Calculated properties

compound	symmetry	system	experiment	method	remark	result
orthorhombic bismuth niobate	-	-	volume = 13.83 Å³/atom (diffraction)	r2SCAN0	-	volume 13.7 A^3/atom
chalcopyrite cadmium germanium arsenide	No. 122	structure from r2SCAN with the rVV10 vdW correction	band gap = 0.53 eV	r2SCAN with spin-orbit coupling	-	calculated smallest direct gap 0.13 eV
zircon-type LuPO4	I41/amd	-	bulk modulus = 169.3 GPa (Hill average of elastic constants measured by Brillouin scattering)	PBEsol, Reuss's bound at 300 K, on the crystal relaxed again in that	-	bulk modulus 146 GPa
stibnite antimony trisulfide	No. 62	-	volume = 24.41 Å³/atom (diffraction)	AM05	-	volume 24.7 A^3/atom
hcp titanium	-	-	a = 2.95 Å (α, hexagonal)	r2SCANh	-	unit-cell edge length a 2.930 angstrom; c-axis length 4.637 angstrom
A-type praseodymium(III) oxide	-	-	a = 3.858, c = 6.012 Å (hexagonal)	rVV10	-	unit-cell edge length a 3.917 angstrom; c-axis length 6.158 angstrom
CrB-type scandium monosilicide	No. 63	-	-	r2SCAN+rVV10	-	formation energy from the elements -0.89 eV per atom
orthorhombic perovskite samarium orthoferrite	-	-	optical gap = 2.06 eV	r²SCAN	4f levels left out	calculated smallest direct gap 1.67 eV
L12 TaRh3	No. 221	-	-	HSE06	-	net magnetic moment μ 0.00 μB per atom
magnesium indium sulfide	No. 74	-	MgIn2S4 (Fd-3m): volume = 21.80 Å³/atom (diffraction)	r2SCAN+D3	-	volume 21.9 A^3/atom
anglesite (lead sulfate)	No. 62	-	-	HSEsol	-	calculated band-gap energy 5.54 eV
H4B2O4	P21/c	-	-	r2SCAN0	-	calculated smallest direct gap 7.39 eV
mixed-valence perovskite CsAuCl3	-	structure from r2SCAN with the rVV10 vdW correction	-	HISS	-	calculated band-gap energy 1.25 eV
BaCuTeF	No. 129	-	a = 4.43, c = 9.371 Å (cell quoted from ICSD entry 245624)	GGA-PBE	-	unit-cell edge length a 4.434 angstrom; c-axis length 9.528 angstrom
zircon-type ScPO4	I41/amd	-	-	r²SCAN	without LO-TO splitting	top zone-centre optical mode 1081 cm-1
Sr2PbO4-type cadmium stannate	-	-	a = 5.546, b = 9.888, c = 3.193 Å (diffraction, on the paper's own axes)	GGA-PBEsol	-	unit-cell edge length a 5.569 angstrom; lattice parameter b 9.927 angstrom